Computed values

## Al4Se3S (space group P3m1, No. 156)
r²SCAN+D3(BJ) results
D_calc: 3.253 g cm⁻³
avg. NN distance rNN: 2.407 Å
lattice parameter a: 3.693 Å
c-axis length: 16.29 Å
Al-site bond length averaged over the 4 nearest neighbours: 2.449 Å

## fluorite-type CoSi2 (space group Fm-3m, No. 225), -0.5% biaxial strain in the (001) plane
revPBE results
density of electronic states g(E) within roughly 0.2 eV on either side of the Fermi level: 0.352 states/eV per atom
average vF: 7.361 10⁵ m/s
strain energy Es: 0.411 meV atom⁻¹
average in-plane stress (tensile positive): -1.016 GPa

## EuBi2O4Br (space group P4/mmm, No. 123), -2.4% biaxial strain in the (001) plane
PBE results
magnetic moment per atom: 0.75 μB/atom

## Al3B5N8 (space group Pmm2)
rev-vdW-DF2 results
distance from N to its farthest first-shell neighbor: 1.717 Å

## Hf2Zr2Se4Te3S, sheet, +2% uniaxial strain along a shortest lattice vector
HSE06 results
remark: doubtful: the step to a band edge, which was taken from another method's bands, may not hold here
calculated minimum direct energy gap: 0.243 eV

## C15 Laves phase BaPd2
PBE results
remark: doubtful
density of electronic states g(E) within roughly 0.2 eV on either side of the Fermi level: 0.235 states/eV per atom

## ZrSnSe4 (space group P2/m, No. 10)
PBE+D3(BJ) results
frequency of the lowest Γ-point optical mode (negative values denote imaginary frequencies): 34.04 1/cm

## AgCuS (space group Cmcm)
PBEsol results
remark: doubtful: the gap is so narrow that the bands may be crossed or inverted
calculated minimum direct energy gap: 0.297 eV
experiment: AgCuS (room-temperature orthorhombic (beta), Cmc21): band gap 0.9 eV (optical diffuse reflectance)